## monoclinic Ag24 I1 Pd11 (Cm)
DFT (r2SCAN) results
bulk modulus: 116 GPa

## monoclinic Ho2 Mn2 O7 (P21)
r²SCAN+U results
remark: 4f moments left out; the magnetic order is undecided
magnetic moment: 0.55 μB/atom
measured: Ho2 Mn2 O7 (Fd-3m): saturation moment per atom 1.218 μB (powder, 5 K, magnetization versus field)